First-principles data

wurtzite GaN (space group P63mc)
functional: SCAN
unit cell dimension a: 3.184 Å
cell length c: 5.183 Å
experiment: a = 3.189, c = 5.185 Å (wurtzite, 298 K)

Cs<sub>3</sub>Cu<sub>2</sub>I<sub>5</sub> (cesium copper iodide) (space group No. 62)
functional: r²SCAN+rVV10
unit cell dimension a: 10.089 Å
unit-cell edge length b: 11.576 Å
cell length c: 14.145 Å
experiment: a = 10.147, b = 11.675, c = 14.386 Å (diffraction, on the paper's own axes)

K<sub>6</sub>Yb<sub>3</sub>P<sub>5</sub>S<sub>20</sub> (space group No. 15)
functional: RPBE
unit cell dimension a: 28.394 Å
unit-cell edge length b: 13.208 Å
cell length c: 26.388 Å
β angle: 118.21 deg

cubic barium zirconate
functional: HSE06+D3
unit cell dimension a: 4.160 Å
experiment: a = 4.192 Å (cubic perovskite)